{"formula": "RbMgRhH6", "sg": "F-43m", "xc": "r2SCAN+SOC", "electron effective mass [mₑ]": 0.62}
{"formula": "Zr2PtPdGa2", "sg": "P-6m2", "xc": "mBEEF", "volume per atom [Å^3/atom]": 17}
{"formula": "In2B3N5", "sg": "I-4m2", "case": "2 GPa", "xc": "r2SCAN50+SOC", "theoretical band gap [eV]": 4.8}
{"formula": "Bi-I", "case": "(11-20) plane strained biaxially by -1.6%", "xc": "PET-OMat-S (machine-learned potential)", "remark": "without LO-TO splitting", "highest optical phonon frequency at Γ [cm^-1]": 107, "experimental value": "unstrained Bi (rhombohedral (A7), R-3m): highest zone-centre phonon 98 cm⁻¹ (Raman)"}
{"formula": "BaAuH3", "sg": "R3m", "xc": "DFT (LDA)", "remark": "doubtful: the gap is so narrow that the bands may be inverted", "electron effective mass [mₑ]": 0.26}
{"formula": "BaCa3S4", "sg": "P4/mmm", "xc": "SevenNet-l3i5+D3(BJ) (machine-learned potential)", "volume per atom [Å^3/atom]": 25}
{"formula": "MgGe2", "sg": "R-3m", "xc": "DFT-PBEsol", "near-Fermi-level density of states (DOS, window half-width ≈ 0.2 eV) [states/eV per atom]": 0.265, "Fermi velocity averaged over the Fermi surface [10⁵ m/s]": 7.922, "Hill shear modulus [GPa]": 28.51, "VRH Young's modulus [GPa]": 73.16, "c11 [GPa]": 103.4, "c12 [GPa]": 32.49}
{"formula": "CaCu2Sn", "sg": "R-3m", "xc": "DFT (LDA)", "remark": "doubtful: it includes the strain energy of another functional's geometry", "heat of formation [eV per atom]": -0.2}
{"formula": "ZrFe2Ga", "sg": "Fm-3m", "case": "on the lattice of TiFe2Ga", "xc": "MS2", "near-Fermi-level density of states (DOS, window half-width ≈ 0.2 eV) [states/eV per atom]": 1.012, "Fermi velocity averaged over the Fermi surface [10⁵ m/s]": 2.357, "spin polarization ratio near the Fermi energy [%]": -51.01, "maximum atom-resolved spin moment [μB]": 0.329}
{"formula": "Mg2NbPd3", "sg": "P4/mmm", "xc": "DFT-HSE06", "heat of formation [eV per atom]": -0.7}
{"formula": "Sc3O", "sg": "P6_322", "xc": "r2SCAN+rVV10", "near-Fermi-level density of states (DOS, window half-width ≈ 0.2 eV) [states/eV per atom]": 1.262}
{"formula": "α-AgGaO2", "xc": "DFT-r2SCAN", "volume per atom [Å^3/atom]": 12, "experimental value": "AgGaO2 (Pna21): volume 13.59 Å³/atom (293 K, diffraction)"}
{"formula": "MgCd2S3", "sg": "P3m1", "case": "(0001) plane strained biaxially by -3%", "xc": "r2SCAN+D3(BJ)-ATM", "orientationally averaged electronic relative permittivity εr,∞": 4.829, "orientationally averaged refractive index in the long-wavelength limit": 2.198}
{"formula": "LaCuSnS3", "sg": "P2_1/m", "xc": "DFT-HSE06", "theoretical band gap [eV]": 2.0}
{"formula": "KMgBi", "sg": "P4/nmm", "xc": "QSGW", "theoretical Eg^dir [eV]": 1.281, "experimental value": "band gap 0.02 eV (single crystal, 5.2 K, scanning tunnelling spectroscopy)"}
{"formula": "ZnZr3", "sg": "Pmm2", "xc": "PET-OMat-S (machine-learned potential)", "remark": "without LO-TO splitting", "highest optical phonon frequency at Γ [cm^-1]": 166}
{"formula": "MgCd2S2Se", "sg": "Imm2", "xc": "DFT-r2SCAN", "a-axis length [Å]": 4.170, "b-axis lattice constant [Å]": 4.184, "cell parameter along the c axis [Å]": 17.61, "density ρ [g/cm3]": 4.240, "mean NN distance [Å]": 2.523}
{"formula": "w-BN", "sg": "P63mc", "case": "-4.5% uniaxial strain along [11-20]", "xc": "DFT-r2SCAN", "wavenumber of the lowest-lying optical phonon at the Brillouin zone centre (negative if imaginary) [cm^-1]": 486.3, "average lattice thermal conductivity at 300 K [W m-1 K-1]": 795.2, "lattice thermal conductivity κ⊥ (normal to c) at 300 K [W m-1 K-1]": 825.9, "lattice thermal conductivity in the c direction at 300 K [W m-1 K-1]": 733.9, "orientation-averaged phonon thermal conductivity at 300 K for isotopically pure material [W m-1 K-1]": 1537, "experimental value": "unstrained BN (cubic, F-43m): thermal conductivity 600 W/(m K) (polycrystal); unstrained BN (hexagonal, P63/mmc): thermal conductivity 400 W/(m K) (in the basal plane, 298 K, bulk, approximate), thermal conductivity 3 W/(m K) (along c, approximate value)"}
{"formula": "Cu2CdSiSeTe3", "sg": "Cm", "xc": "DFT-PBEsol", "wavenumber of the lowest-lying optical phonon at the Brillouin zone centre (negative if imaginary) [cm^-1]": 41.11}
{"formula": "SrMgS2O8", "sg": "R-3", "xc": "DFT-PBEsol", "wavenumber of the lowest-lying optical phonon at the Brillouin zone centre (negative if imaginary) [cm^-1]": 93.38, "orientationally averaged electronic relative permittivity εr,∞": 2.796, "orientationally averaged refractive index in the long-wavelength limit": 1.672, "linear birefringence (e-ray index minus o-ray index)": -0.028}
{"formula": "Y6SnSiC2", "sg": "Fm-3m", "xc": "MACE-MPA-0 (machine-learned potential)", "compression modulus [GPa]": 85}
{"formula": "Si2GeSn", "sg": "R3m", "case": "2 GPa", "xc": "DFT-r2SCAN", "a-axis length [Å]": 4.037, "cell parameter along the c axis [Å]": 19.98, "density ρ [g/cm3]": 4.373, "mean NN distance [Å]": 2.429, "shortest Ge–neighbor distance in the first coordination shell [Å]": 2.371, "longest Ge–neighbour distance in the first coordination sphere [Å]": 2.543}
{"formula": "Rh3PdGa2", "sg": "P2/m", "xc": "optPBE-vdW", "heat of formation [eV per atom]": -0.4}
{"formula": "CsRbTe", "sg": "P4_2/mmc", "xc": "DFT-PBEsol", "theoretical band gap [eV]": 1.7}